{"compound": "Cs2Au2Cd", "space_group": "Immm, orthorhombic", "method": "DFT-r2SCAN", "calculated band gap [eV]": 0.00}
{"compound": "TlGa(SO4)2", "space_group": "P321, trigonal", "method": "the Bethe-Salpeter equation (on r2SCAN's bands)", "total oscillator strength of the first bright exciton [per nm³]": 0.52, "height of the lowest singlet exciton above the lowest triplet [meV]": 556.6, "best-polarised oscillator strength of the first bright exciton [per nm³]": 0.8, "binding energy of the lowest singlet exciton by the Bethe-Salpeter equation [eV]": 1.272, "height of the first bright exciton above the lowest singlet [meV]": 453, "separation of the lowest singlet from the first that isn't dark [meV]": 0.000}
{"compound": "Nb10O23I4", "space_group": "Cmm2, orthorhombic", "method": "r2SCAN+rVV10", "net moment [μB/atom]": 0.00}
{"compound": "LaC6", "space_group": "P6/mmm, hexagonal", "method": "DFT-PBEsol", "density [g/cm³]": 4.53, "states at Fermi level [per eV per atom]": 0.25}
{"compound": "NiAs-type MnSe", "space_group": "P63/mmc", "method": "DFT-r2SCAN", "volume [Å³/atom]": 19.7, "experimental value": "MnSe (P63mc): volume 24.70 Å³/atom (diffraction)"}
{"compound": "MoSi2-type TaNi2", "method": "r2SCAN+rVV10", "volume [Å³/atom]": 12.8, "experimental value": "volume 13.11 Å³/atom (diffraction)"}
{"compound": "Al3BC3", "space_group": "P63/mmc, hexagonal", "method": "DFT-HSE06", "calculated band gap [eV]": 2.62}
{"compound": "KSnP", "space_group": "P63mc", "method": "r2SCAN+rVV10", "energy of formation [eV/atom]": -0.47}
{"compound": "BiAlO3", "space_group": "R3m, rhombohedral", "method": "DFT-r2SCAN", "density [g/cm³]": 8.40, "energy above competing phases [meV/atom]": 56, "cohesive energy [eV/atom]": 5.14, "experimental value": "BiAlO3 (perovskite, R3c): density 8.201 g/cm³ (from unit-cell volume)"}
{"compound": "BaBr2", "space_group": "Fm-3m, cubic", "system": "temperature: 300", "method": "Boltzmann equation in PET-MAD, on a structure that the potential relaxed and DFT didn't", "mean lattice thermal conductivity at 300 K by the Boltzmann equation in a learned potential [W/(m K)]": 1.90, "lattice thermal conductivity in its best direction at 300 K by the Boltzmann equation in a learned potential [W/(m K)]": 1.90, "lattice thermal conductivity in its worst direction at 300 K by the Boltzmann equation in a learned potential [W/(m K)]": 1.90, "ratio of the best direction's lattice thermal conductivity to the worst's at 300 K by the Boltzmann equation in a learned potential": 1.00, "mean lattice thermal conductivity with one isotope of each element at 300 K by the Boltzmann equation in a learned potential [W/(m K)]": 1.91, "mean width of the phonons, as a share of their frequency, at 300 K by the Boltzmann equation in a learned potential [%]": 3.6}
{"compound": "Tl2TiO3", "space_group": "Pnma", "method": "DFT-HSE06", "calculated band gap [eV]": 2.57}
{"compound": "ThMg3C", "space_group": "Cmcm, orthorhombic", "system": "wavelength: 532, thickness: 10", "method": "DFT-PBEsol", "yellowness b*": 1, "chroma C*": 2, "share of sunlight that a flat surface absorbs [%]": 32, "transmittance of daylight through a film 10 nm thick [%]": 23, "width of the hyperbolic range of photon energy [eV]": 0.00, "contrast of the reflectance between polarisations at 532 nm [points]": 12}
{"compound": "AcPdH3", "space_group": "Pm-3m", "method": "DFT-r2SCAN", "density [g/cm³]": 9.09, "energy above competing phases [meV/atom]": 97, "cohesive energy [eV/atom]": 3.44, "states at Fermi level [per eV per atom]": 0.18}
{"compound": "TlNbO3", "space_group": "C2/c", "method": "DFT-r2SCAN", "hole mass in the heaviest direction [mₑ]": 1.52, "holes' distance to the next band at their edge [eV]": 0.03, "electrons' least distance to the next band, among the states near their edge [eV]": 0.48, "holes' least distance to the next band, among the states near their edge [eV]": 0.00, "distance from the electrons' edge to the other spin's [eV]": 0.00, "distance from the holes' edge to the other spin's [eV]": 0.00}
{"compound": "RaB2S4", "space_group": "I422, tetragonal", "method": "DFT-r2SCAN", "net moment [μB/atom]": 0.00}
{"compound": "YRh2Zn3", "space_group": "Pma2", "method": "DFT-PBEsol", "lowest optical vibration at Γ [cm⁻¹]": 30, "highest vibration at Γ, without the longitudinal shift [cm⁻¹]": 287, "frequency of Y in step with its own copies [cm⁻¹]": 108}